Computed values

- ordered Ge₀.₁₂₅Si₀.₈₇₅ (Cm), at 1 GPa: DFT (PBEsol) (remark: without LO-TO splitting) highest Γ-point phonon frequency 506 cm-1
- Nb₃SnC₂Ge₂ (P3m1): PET-OMAD-S (machine-learned potential) (remark: without LO-TO splitting) highest Γ-point phonon frequency 664 cm-1
- Zr₂Hf₂CN₃ (R3m): PET-OMat-S (machine-learned potential) (remark: without LO-TO splitting) highest Γ-point phonon frequency 596 cm-1
- InS (R3m): PBE+D3 (remark: without LO-TO splitting) highest Γ-point phonon frequency 291 cm-1; vs expt.: InS (Pnnm): highest zone-centre phonon = 317.6 cm⁻¹ (single crystal, 300 K, Raman scattering)
- aluminum nitride (AlN) (Fm-3m): DFT-LDA (remark: without LO-TO splitting) highest Γ-point phonon frequency 478 cm-1; vs expt.: AlN (F-43m): highest zone-centre phonon = 646 cm⁻¹ (film, infrared spectroscopic ellipsometry)
- cobalt platinum germanide (CoPtGe₂) (P2₁): DFT-LDA (remark: without LO-TO splitting) highest Γ-point phonon frequency 280 cm-1
- As₂S₃ (C2/m), in the As₂Se₃ lattice: revPBE+D3(BJ) (remark: without LO-TO splitting) highest Γ-point phonon frequency 342 cm-1
- Si: WC (remark: without LO-TO splitting) highest Γ-point phonon frequency 509 cm-1; vs expt.: highest zone-centre phonon = 520.2 cm⁻¹ (diamond, single crystal, 298 K, Raman scattering)
- WC-type TaAs, biaxially strained by +3% in the (0001) plane: DFT-LDA (remark: without LO-TO splitting) highest Γ-point phonon frequency 248 cm-1; vs expt.: unstrained TaAs (non-centrosymmetric body-centred tetragonal, I41md): highest zone-centre phonon = 260.9 cm⁻¹ (single crystal, 300 K, polarized Raman scattering)
- gallium indium phosphide (Ga₅InP₆) (P3m1): PET-OMat-S (machine-learned potential) (remark: without LO-TO splitting) highest Γ-point phonon frequency 373 cm-1
- Ca₄Ag₂PbBi intermetallic (R-3m): PET-OMAD-S (machine-learned potential) (remark: without LO-TO splitting) highest Γ-point phonon frequency 176 cm-1
- Al₄PAsSb₂ (P3m1), in the Ga₄PAsSb₂ lattice: r2SCAN meta-GGA (remark: without LO-TO splitting) highest Γ-point phonon frequency 435 cm-1
- AlGa₅P₅Sb (P3m1): r2SCAN meta-GGA (remark: without LO-TO splitting) highest Γ-point phonon frequency 447 cm-1
- zirconium chloride (ZrCl₄) (P2/c): PBE+D3(BJ) (remark: without LO-TO splitting) highest Γ-point phonon frequency 396 cm-1
- rock-salt InN: PW91 (remark: without LO-TO splitting) highest Γ-point phonon frequency 247 cm-1; vs expt.: InN (F-43m): highest zone-centre phonon = 457 cm⁻¹ (film, Raman scattering)
- bismuth antimonide (BiSb) (R3m), biaxially strained by +4.5% in the (11-20) plane: DFT (PBEsol) (remark: without LO-TO splitting) highest Γ-point phonon frequency 123 cm-1